Calculated properties

MgCoO2 in P4/mmm / r2SCAN+rVV10 (remark: not the ground state; doubtful: the run may have ended in a false, metastable or unconverged electronic or spin state) / DOS within ~0.2 eV of E_F: 0.449 states/eV per atom / average electron speed at the Fermi level: 1.872 10⁵ m/s / spin polarization ratio near the Fermi energy: -51.47 % / max. atomic spin moment m_s: 2.561 Bohr magnetons
M-YTaO4 in C2/c / HSE06+BSE / electron–hole binding energy of the lowest direct excitonic state: 0.895 eV / lowest bright exciton energy: 5.295 eV / refractive index n at 589 nm with electron-hole interaction: 2.170
Au2Ga2SSe3 in C2 / r2SCAN (remark: doubtful: this method may have relaxed the cell to another structure than the given one) / electron effective mass: 0.41 m_e
Li5In4 in P-3m1 / HSE06 (remark: doubtful: it includes the strain energy of another functional's geometry) / formation energy per atom: -0.35 eV atom⁻¹
WFe3Si2 in P4/mmm / HSE12 / calculated E_g: 0.00 eV
rock-salt BaTe in Fm-3m, -0.75% (001) biaxial strain / WC / volume per atom: 41.5 Å^3/atom; vs measured: unstrained BaTe (Fm-3m): volume = 42.62 Å³/atom (diffraction)
ordered Mo0.5W0.5Pt4 in P4/m / EAM (force field) / transverse sound velocity v_t of the polycrystalline aggregate: 1.476 km/s / elastic Debye temperature θ_D: 200.1 K
PdNi3Si4 in Amm2, -2% (100) biaxial strain / HSE12s / DOS within ~0.2 eV of E_F: 0.202 states/eV per atom
Hf2CuNi3Al2 in P-4m2 / r2SCAN / ρ_ph(300 K) in the ab plane: 39.30 uOhm cm / e-ph resistivity at room temperature (I ∥ c): 38.94 uOhm cm / λ: 0.606 / electron mean free path at room temperature: 3.414 nm
In4Sn in C2/m, +1.5% biaxial strain in the (001) plane / PBEsol / volume per atom: 26.3 Å^3/atom
CoPtSi4 in P4/mmm / r2SCAN / volume per atom: 14.1 Å^3/atom
Hf4AlN2Te in P-6m2 / MACE-MPA-0 (machine-learned potential) / stiffness matrix element C44: 94.09 GPa / Poisson's ratio ν_H in the Hill approximation: 0.277 / longitudinal wave velocity of the polycrystalline aggregate: 4.718 km/s / transverse sound velocity v_t of the polycrystalline aggregate: 2.620 km/s / elastic Debye temperature θ_D: 342.9 K
BeZnSTe in R3m, under uniaxial strain of -0.8% in the [0001] direction / LDA / elastic strain energy: 0.544 meV atom⁻¹ / axial stress under uniaxial loading (tensile positive): -1.040 GPa
RbKHgTe in F-43m / rMS-RPBEl / formation energy per atom: -0.77 eV atom⁻¹
TaV5C3 in R3 / PBEsol / calculated E_g: 0.00 eV
SrPbWMoO8 in I-4 / PBEsol / volume per atom: 14.6 Å^3/atom
Hg8S6TeSe in Pm / HISS+SOC / volume per atom: 26.6 Å^3/atom
YRh2NiB in P4/mmm / HISS / stiffness matrix element C33: 325.7 GPa / stiffness matrix element C44: 69.93 GPa / Poisson's ratio ν_H in the Hill approximation: 0.299 / longitudinal wave velocity of the polycrystalline aggregate: 5.980 km/s / transverse sound velocity v_t of the polycrystalline aggregate: 3.202 km/s / elastic Debye temperature θ_D: 445.8 K
Na2Be2PAs in P-6m2 / PBEsol / polarization-averaged long-wavelength refractive index: 2.818
Ti6NbMoGe4 in C2/m / PBEsol / volume per atom: 15.4 Å^3/atom
CdZn3Se2STe in Cm / HSE06 / calculated E_g: 1.20 eV
cubic BaZrO3 in Pm-3m, +2% uniaxial strain along [001] / PBEsol / volume per atom: 14.8 Å^3/atom; vs measured: unstrained BaZrO3 (Pm-3m): volume = 14.73 Å³/atom (diffraction)
SrNbNiAs2 in I-4m2 / PET-OMat-S (machine-learned potential) / isotropic shear modulus μ (Hill approximation): 23.34 GPa / Hill-averaged Young's modulus: 62.75 GPa / stiffness matrix element C11: 93.86 GPa / stiffness matrix element C12: 68.76 GPa / stiffness matrix element C13: 49.36 GPa / stiffness matrix element C33: 87.00 GPa
Al6N5P in P31m / r2SCAN / a: 5.601 Å / unit-cell parameter c: 5.164 Å / density: 3.112 g/cc / mean nearest-neighbour distance: 1.929 Å